First-principles data

## CaCd2P2 (P-3m1)
DFT (PBE) results
computed smallest direct gap: 0.814 eV
measured: band gap 1.58 eV (powder, photoluminescence)

## monoclinic SnGeSi4O12 (C2, monoclinic)
HSE06@PBE results
computed smallest direct gap: 5.705 eV

## rhombohedral Pb2LaTaO6 (R-3, rhombohedral)
HSE06@PBE results
computed smallest direct gap: 4.043 eV

## orthorhombic Mg3ZnO4 (Cmmm, orthorhombic)
HSE06+D3(BJ)-ATM results
computed smallest direct gap: 5.310 eV

## rhombohedral PbCdSeTe (R3m, rhombohedral), -3% axial strain in the [11-20] direction
hybrid DFT (HSE06) results
computed smallest direct gap: 1.384 eV

## elpasolite (dipotassium sodium aluminum hexafluoride)
HSE03 results
computed smallest direct gap: 9.100 eV

## trigonal MgCd5Se3Te3 (P3m1, trigonal)
HSE06@PBE results
computed smallest direct gap: 1.043 eV

## cubic perovskite rubidium trifluorocadmate
BLYP results
computed smallest direct gap: 4.137 eV

## cubic cadmium metavanadate (CdV2O6) (Fm-3m, cubic), under 20 GPa pressure
DFT (PBE) results
remark: doubtful: the gap is so narrow that the bands may be crossed or inverted
computed smallest direct gap: 0.071 eV

## monoclinic Ge2Sc2S2Te3 (Cm, monoclinic), under 3 GPa pressure
hybrid DFT (HSE06) results
computed smallest direct gap: 0.988 eV

## orthorhombic In2AlAs3 (Imm2, orthorhombic), in the In2GaAs3 lattice
DFT (r2SCAN) results
computed smallest direct gap: 0.790 eV

## trigonal AlBN2 (P-3m1, trigonal)
rSCAN results
computed smallest direct gap: 2.672 eV

## orthorhombic CsInCl2 (Cmcm, orthorhombic), [100], [001] shear strain component = +1.5%
DFT (PBE) results
computed smallest direct gap: 1.967 eV

## inverse spinel magnesium gallium oxide (Imma, orthorhombic)
DFT (r2SCAN) results
computed smallest direct gap: 3.445 eV

## Al2AsSb (R3m), +1% biaxial strain in the (0001) plane
HSE06@PBE results
computed smallest direct gap: 1.010 eV

## WMoTe4 (P-6m2)
DFT-LDA results
computed smallest direct gap: 1.017 eV